Simulation summary

SrZn4Ge3 in #123 / r2SCAN / lattice constant a 4.416 Å / lattice constant c 7.894 Å
Zr2Co3Si4 in #64 / r2SCAN / lattice constant a 5.177 Å / lattice constant b 13.66 Å / lattice constant c 6.762 Å / density 6.548 g/cm³ / mean distance to the nearest neighbour 2.406 Å / shortest distance between two atoms 2.294 Å
ZrB2 in #164 / r2SCAN / lattice constant a 3.167 Å / lattice constant c 3.552 Å
B2 TiCo / r2SCAN / lattice constant a 2.990 Å / density 6.635 g/cm³ / mean distance to the nearest neighbour 2.589 Å / mean distance from Ti to its 8 nearest neighbours 2.589 Å; vs expt.: a = 2.991 Å
W5Mo2 in R-3m / r2SCAN / lattice constant a 4.475 Å / lattice constant c 19.17 Å
chalcopyrite AgAlSe2 in #122, Sc_Al, on 1 of 10 sublattice sites / HSE06 / lattice constant a 6.015 Å / lattice constant c 11.11 Å / mean distance from the doped site to its 4 nearest neighbours 2.560 Å / change in volume per atom 1.231 %
Li2YBiTe4 in #10, Ti_Bi, on 1 of 4 sublattice sites / r2SCAN / lattice constant a 7.506 Å / lattice constant b 4.344 Å / lattice constant c 7.526 Å / mean distance from the doped site to its 6 nearest neighbours 2.913 Å / change in volume per atom -2.208 %
MgYPdAg in #216 / r2SCAN / lattice constant a 6.842 Å / density 6.793 g/cm³ / mean distance to the nearest neighbour 2.962 Å / shortest distance between two atoms 2.962 Å
CsAuNH3 in #15, Cd_Au, on 1 of 8 sublattice sites / PBEsol / lattice constant a 7.713 Å / lattice constant b 6.838 Å / lattice constant c 16.35 Å / mean distance from the doped site to its 4 nearest neighbours 2.918 Å / change in volume per atom 2.630 %
Sn2Ge7C3 in #8 / r2SCAN / lattice constant a 16.33 Å / lattice constant b 3.732 Å / lattice constant c 7.459 Å
rutile GeO2, Ga_Ge, on 1 of 8 sublattice sites / r2SCAN / lattice constant a 4.435 Å / lattice constant c 2.889 Å / mean distance from the doped site to its 6 nearest neighbours 1.951 Å / change in volume per atom 1.326 %
Hf2S3Te in #12 / HSE06+D3 / lattice constant a 25.73 Å / lattice constant b 3.704 Å / lattice constant c 6.376 Å / density 6.482 g/cm³ / mean distance to the nearest neighbour 2.582 Å / β of the conventional cell 101.6 °
MgAl2O4 in Cmcm, P substituting for Mg, 1 in 10 / HSE06 / lattice constant a 2.778 Å / lattice constant b 9.190 Å / lattice constant c 9.452 Å / mean distance from the doped site to its 6 nearest neighbours 2.283 Å / change in volume per atom 1.562 %
AgFeS2O8 in #12, Mn_Fe, on 1 of 4 sublattice sites / r2SCAN (remark: not the ground state) / lattice constant a 8.020 Å / lattice constant b 5.231 Å / lattice constant c 7.264 Å / mean distance from the doped site to its 6 nearest neighbours 2.014 Å / change in volume per atom -0.411 %
ScTiN in #62 / r2SCAN / lattice constant a 5.338 Å / lattice constant b 3.157 Å / lattice constant c 10.16 Å / density 4.145 g/cm³ / mean distance to the nearest neighbour 2.097 Å / shortest distance between two atoms 2.049 Å
NbS2Br2 in C2/m / HSE06+D3 / lattice constant a 6.579 Å / lattice constant b 11.29 Å / lattice constant c 7.111 Å / density 4.260 g/cm³ / mean distance to the nearest neighbour 2.374 Å / β of the conventional cell 110.7 °
Zr2Al3 in #43, W_Zr, on 1 of 12 sublattice sites / r2SCAN / lattice constant a 9.536 Å / lattice constant b 13.81 Å / lattice constant c 5.528 Å / mean distance from the doped site to its 13 nearest neighbours 3.013 Å / change in volume per atom -2.217 %
Nb2O5 in #2 / r2SCAN / lattice constant a 3.823 Å / lattice constant b 3.976 Å / lattice constant c 6.728 Å / density 4.501 g/cm³ / mean distance to the nearest neighbour 1.857 Å / mean distance from Nb to its 6 nearest neighbours 2.010 Å; vs expt.: Nb2O5 (monoclinic): density = 4.6 g/cm³
MgZn3S2Te2 in #156, Al_Mg (next to 3 S and 1 Te), on 1 of 6 sublattice sites / r2SCAN / lattice constant a 4.129 Å / lattice constant c 26.94 Å / change in volume per atom -0.039 %
Tl2PdCl3Br in #38, Te_Br, on 1 of 4 sublattice sites / r2SCAN / lattice constant a 4.167 Å / lattice constant b 10.65 Å / lattice constant c 10.10 Å / mean distance from the doped site to its nearest neighbour 2.530 Å / change in volume per atom 0.645 %
MoCu in #123 / r2SCAN / lattice constant a 2.560 Å / lattice constant c 4.136 Å
Sr3Ir4Sn4 in #121 / r2SCAN / lattice constant a 8.113 Å / lattice constant c 8.113 Å
Sc5Si6 in P2/m / r2SCAN / lattice constant a 3.701 Å / lattice constant b 3.943 Å / lattice constant c 13.52 Å
Pb2CdSeTe2 in #164, Bi_Te, on 1 of 8 sublattice sites / r2SCAN / lattice constant a 4.441 Å / lattice constant c 10.79 Å / mean distance from the doped site to its 6 nearest neighbours 3.135 Å / change in volume per atom 0.056 %
MoRuAl4 in #65 / PBEsol / lattice constant a 4.507 Å / lattice constant b 8.482 Å / lattice constant c 4.522 Å / density 5.858 g/cm³ / mean distance to the nearest neighbour 2.624 Å / shortest distance between two atoms 2.620 Å
HfGeSiN4 in #8 / r2SCAN / lattice constant a 10.05 Å / lattice constant b 5.933 Å / lattice constant c 6.114 Å
CaCu4P2 in R-3m / r2SCAN / lattice constant a 3.995 Å / lattice constant c 22.36 Å
Ta4MoS10 in R3m / r2SCAN+D3(BJ) / lattice constant a 3.293 Å / lattice constant c 91.34 Å
WPt2 in #71, In_W, on 1 of 9 sublattice sites / r2SCAN / lattice constant a 2.789 Å / lattice constant b 3.950 Å / lattice constant c 8.360 Å / mean distance from the doped site to its 12 nearest neighbours 2.831 Å / change in volume per atom 1.181 %
NpAs2 in P4/nmm / PBEsol / lattice constant a 3.908 Å / lattice constant c 7.913 Å / density 10.63 g/cm³ / mean distance to the nearest neighbour 2.798 Å / shortest distance between two atoms 2.763 Å; vs expt.: a = 3.962, c = 8.115 Å (ZrSiS type)
Cd4Zn2SeTe5 in #1, Ag_Cd (site 3 of 4), on 1 of 8 sublattice sites / r2SCAN / lattice constant a 4.379 Å / lattice constant b 7.371 Å / lattice constant c 11.89 Å / mean distance from the doped site to its 4 nearest neighbours 2.791 Å / change in volume per atom -1.244 %
rock-salt TiC in Fm-3m, Si substituting for C, 1 in 27 / r2SCAN / lattice constant a 4.357 Å / mean distance from the doped site to its 6 nearest neighbours 2.337 Å / change in volume per atom 2.037 %